First-principles data

1. C22H14N2 (P2_1/c, no. 14), under 2 GPa: r²SCAN+rVV10 computed bandgap 2.2 eV
2. cubic Laves phase HoAl2: PET-OMat-S (machine-learned potential) (remark: not the ground state) volume per atom 20 Å³/atom
3. W2RuPt2Si4 (P3m1, no. 156): r²SCAN+rVV10 electronic density of states near the Fermi level (within about 0.2 eV) 0.385 states/eV per atom
4. C2N2Te3 (Pnma), +3.6% biaxial strain in the (100) plane, other dimensions held: HSE06+D3(BJ) computed bandgap 2.4 eV
5. Li3N (Pm-3m): HSE06 volume per atom 14 Å³/atom [measured: Li3N (P6/mmm): volume = 11.36 Å³/atom (diffraction)]
6. TiIrCu4 (F-43m, no. 216), +2.4% equibiaxial strain in (001), other strain components zero: PET-OMat-S (machine-learned potential) elastic strain energy 16.72 meV/atom, mean biaxial stress (tension positive) 8.254 GPa
7. AgZnGaS3 (Cm), +2% biaxial strain in the (001) plane, other dimensions held: r²SCANh computed E_g (direct) 1.757 eV
8. ordered Si0.5Ge0.5 (P-4m2, no. 115), biaxial ε_∥ = +1%, (100) plane: r²SCAN-L absorption edge at α = 10 μm⁻¹ 1.987 eV, spectral reflectance at 589 nm 45.61 %, 589 nm refractive index 5.038, k at 589 nm 0.771, 193 nm refractive index 0.813, k at 193 nm 2.639